Task: estimate the r2SCAN result for a (2 0 -1) slab of MoGeAs (C2/m).
Answer: surface energy 1.18 J/m²

Experimentally, V6O13 (Pc) has a volume of 11.52 Å³/atom (95 K, diffraction).
Q: What does r2SCAN give for hexavanadium tridecaoxide (Fmmm)?
A: The volume is 11.3 Å³ per atom.

Q: What does ensemble Monte Carlo (on r²SCAN's valleys corrected by HSE06) give for kesterite-type Ag2ZnGeS4?
A: The mean velocity of electrons over their first 50 nm at 100 kV/cm is 2.35 10⁷ cm/s and the drift velocity of electrons at 100 kV/cm is 1.22 10⁷ cm/s.

Q: What does r2SCAN give for Na4Ca2MgSi2N6 (C2/m)?
A: The bulk modulus is 93 GPa.

Measurements on Fe2O3 (R-3c) find a density of 5.24 g/cm³ (hexagonal).
Task: estimate the r²SCAN+U result for alpha-iron(III) oxide (R-3c).
Answer: density 5.23 g/cm³ and energy above competing phases -110 meV/atom

Task: estimate the r²SCAN+rVV10 result for a (0 1 0) slab of HgIn6Te4 (P-1).
Answer: surface energy 0.39 J/m²

Task: estimate the r2SCAN result for HfTiAl (P-3m1).
Answer: calculated band gap 0.00 eV

Task: estimate the r2SCAN result for the (001) surface of Pd8In2Po (P4/mmm).
Answer: surface energy 0.84 J/m²

Task: estimate the r²SCAN+U result for a (1 0 1) slab of Li3CuO3 (P42/mnm).
Answer: surface energy 0.72 J/m²

Task: estimate the phonons alone in r²SCAN, at 300 K result for Ti2ZnN MAX phase (spin-orbit: if heavy).
Answer: phonon-limited resistivity at 300 K in r2SCAN, with any correction for spin-orbit coupling 34.78 μΩ cm and mean free path of electrons at 300 K in r2SCAN, with any correction for spin-orbit coupling 5.3 nm

Task: estimate the PBEsol result for Y2TeSe2 (Immm) (temperature: 300).
Answer: lattice thermal conductivity in its best direction at 300 K by the Boltzmann equation in PBEsol 4.53 W/(m K), mean lattice thermal conductivity with one isotope of each element at 300 K by the Boltzmann equation in PBEsol 3.40 W/(m K), share of the heat-carrying phonons' scattering that is by four-phonon collisions at 300 K by the Boltzmann equation in PBEsol 20.4 %, free path beyond which half of the heat is carried at 300 K by the Boltzmann equation in PBEsol 14.1 nm, lattice thermal conductivity along a at 300 K by the Boltzmann equation in PBEsol 3.83 W/(m K) and lattice thermal conductivity along b at 300 K by the Boltzmann equation in PBEsol 4.53 W/(m K)

Task: estimate the r2SCAN result for MgAl2Si2 (P-3m1).
Answer: spin polarisation of the current, negative for the minority spin 0.00 %, lowest plasma frequency of any direction 1.78 eV, highest plasma frequency of any direction 1.94 eV, resistivity times mean free path 67.6 10⁻¹⁶ Ω m², resistivity times mean free path, along the best axis 59.4 10⁻¹⁶ Ω m² and resistivity times mean free path, along the worst axis 72.6 10⁻¹⁶ Ω m²